Ca2WSe5 in C2 | DFT (r2SCAN) | volume 30 Å³ per atom
PtAgCu in P3m1, no. 156 | DFT (r2SCAN) | phonon-limited resistivity at 300 K 4 μΩ cm
SrCaIr2Fe2Sn4 in C222, no. 21 | MS-B86bl (remark: not the ground state) | magnetic moment 0.5 μB per atom
Ta2AlC MAX phase in P63/mmc, no. 194, -3% equibiaxial strain in (11-20), other strain components zero | DFT (r2SCAN) | density of states within about 0.2 eV of the Fermi level 0.276 states/eV per atom | energy relative to the unstrained cell 42.02 meV/atom | mean in-plane stress, positive in tension -16.89 GPa
MnSi2 in P6422 | PET-OMat-S (machine-learned potential) | lowest optical phonon at the zone centre (negative if imaginary) 59.11 cm⁻¹
RbNa2TaSe4 in I-42m | SCAN+rVV10 | computed smallest direct gap 2.344 eV
MgAl2Te4 in R-3m, no. 166 | HSE06+D3(BJ) | computed smallest direct gap 1.387 eV
Lu2TaNbO8 in P2, no. 3 | DFT (PBEsol) | formation energy -3.2 eV per atom
KAgZn3O4 in Cm, no. 8, (010)-plane biaxial strain: +0.8% | hybrid DFT (HSE06) | lattice constant a 12.08 Å | lattice constant b 3.310 Å | lattice constant c 8.539 Å | density 5.422 g/cm³ | mean distance to the nearest neighbour 2.062 Å | shortest distance from Ag to its first shell of neighbours 2.208 Å
SrH2PbO2BrCl in Cm, +2% uniaxial strain along [100] | DFT (PBEsol) (remark: without LO-TO splitting) | highest zone-center phonon 3611 cm⁻¹
Hf2Au2InGa in P-4m2 | HSE12 | computed band gap 0.8 eV
Sr2Cu in I4/mcm, no. 140, lattice parameters set to Sr2Au values | hybrid DFT (HSE06) | computed band gap 0.0 eV
K2RbScI6 in R3, no. 146 | DFT (r2SCAN) (remark: doubtful) | electron effective mass 3.91 electron masses
L12 Ni3Sn in Pm-3m, no. 221, uniaxial [001] strain of +0.8% | DFT (PBEsol) | volume 12 Å³ per atom; vs expt.: unstrained Ni3Sn (Pm-3m): volume = 13.03 Å³/atom (diffraction)
K2FeGeTe4 in I-42m, no. 121, uniaxial [001] strain of +1% | hybrid DFT (HSE06) | magnetic moment 0.5 μB per atom
Sr2GeSe4 in P21/m, no. 11, lattice parameters set to Sr2GeS4 values | AM05 | computed smallest direct gap 0.909 eV; vs expt.: unstrained Sr2GeSe4 (Ama2): band gap = 2.0 eV (optical)
Ga3N2As in P3m1, no. 156, (10-10)-plane biaxial strain: -2% | DFT (r2SCAN) (remark: without LO-TO splitting) | highest zone-center phonon 672 cm⁻¹
rutile VO2 in P42/mnm | PET-OMat-S (machine-learned potential) (remark: doubtful: it relaxed to a cell whose proportions differ from the given one's by over 8%) | lowest optical phonon at the zone centre (negative if imaginary) 171.2 cm⁻¹
calcium peroxide in Pna21, no. 33, (001)-plane biaxial strain: -3% | DFT (r2SCAN) | lattice constant a 6.825 Å | lattice constant b 3.473 Å | lattice constant c 6.083 Å | density 3.320 g/cm³ | mean distance to the nearest neighbour 1.774 Å | shortest distance from Ca to its first shell of neighbours 2.338 Å; vs expt.: CaO2 (Pna21): a = 7.103, b = 3.594, c = 5.926 Å (synchrotron powder X-ray diffraction, on the paper's own axes); unstrained CaO2 (I4/mmm): density = 3.23 g/cm³
MgPd2Zn in Cmmm, no. 65 | WC | density of states within about 0.2 eV of the Fermi level 0.292 states/eV per atom | mean Fermi velocity 8.062 10⁵ m/s
GaSc4N5 in I4/m | hybrid DFT (HSE06) | computed band gap 1.6 eV
InAsS3 in Cmc21, no. 36 | r2SCAN+D3(BJ) (remark: without LO-TO splitting) | highest zone-center phonon 346 cm⁻¹
InGa2Te2Se in Cm, no. 8 | HSE06+D3(BJ) | computed smallest direct gap 1.772 eV
MgRuPb2O6 in C2/m, no. 12 | DFT (PBEsol) | formation energy -1.4 eV per atom
CsGeSbBr6 in P312, no. 149 | PBEsol+D3(BJ) (remark: doubtful: it includes the strain energy of another functional's geometry) | formation energy -1.1 eV per atom
LaAuS2 in P21/m, no. 11, uniaxial [100] strain of +3.6% | PET-OMat-S (machine-learned potential) (remark: doubtful) | energy relative to the unstrained cell 5.063 meV/atom | uniaxial stress, positive in tension 1.442 GPa
CoMn3B2 in Fmm2, no. 42 | hybrid DFT (HSE06) | computed band gap 0.0 eV
MgCdS2 in I-42d, no. 122 | DFT (r2SCAN) | lowest optical phonon at the zone centre (negative if imaginary) 67.61 cm⁻¹ | mean electronic relative permittivity 4.499 | long-wavelength refractive index (mean over directions) 2.121 | birefringence (extraordinary less ordinary index) -0.001
InGa2AlSb4 in I-4, no. 82 | PET-OMat-S+D3(BJ) (machine-learned potential) (remark: without LO-TO splitting) | highest zone-center phonon 301 cm⁻¹
D022 niobium trialuminide, (110)-plane biaxial strain: -2.4% | optB88-vdW | volume 15 Å³ per atom
Mg3S2Se in R3m, no. 160 | DFT (PBEsol) | formation energy -1.3 eV per atom
TiMoCu in P4/nmm, -1.5% biaxial strain in the (100) plane | DFT (PBEsol) | density of states within about 0.2 eV of the Fermi level 0.521 states/eV per atom | Drude plasma energy (mean over directions) 4.708 eV | resistivity times mean free path, ρλ (mean over directions) 11.09 10⁻¹⁶ Ω m² | energy relative to the unstrained cell 6.692 meV/atom | mean in-plane stress, positive in tension -5.068 GPa